Computed values

Sc4Ag3Sn [P4/mmm, #123] by r2SCAN meta-GGA → formation energy -0.39 eV/atom
In2Ti2O7 [C2/m, #12] by r2SCAN meta-GGA → formation energy -2.62 eV/atom
TiZn16 [Cmcm] by r2SCAN meta-GGA → formation energy -0.07 eV/atom
cubic RbGeI3 by r²SCAN+rVV10 → formation energy -0.85 eV/atom
CaV2O6 [Pmn21, #31] by r2SCAN meta-GGA → formation energy -2.75 eV/atom [observed: CaV2O6 (C2/m): formation enthalpy = -2329 kJ/mol (298 K, Kubaschewski's thermochemical tables)]
PdCrO4 [Cmcm, #63] by r2SCAN meta-GGA → formation energy -1.31 eV/atom
Ba3CaLa2Cu6O14 [Cmm2, #35] by r2SCAN meta-GGA → formation energy -2.04 eV/atom
V6AlP [Pm-3] by r2SCAN meta-GGA → formation energy -0.43 eV/atom
Ti3FePd12 [P4/mmm, #123] by r2SCAN meta-GGA → formation energy -0.54 eV/atom
YSc3 [P-6m2, #187] by r2SCAN meta-GGA → formation energy 0.04 eV/atom
CaZnF5 [C2/c] by r2SCAN meta-GGA → formation energy -2.87 eV/atom
C8H8Ag2CoN6O11 [P-1, #2] by r²SCAN+rVV10 → formation energy -0.64 eV/atom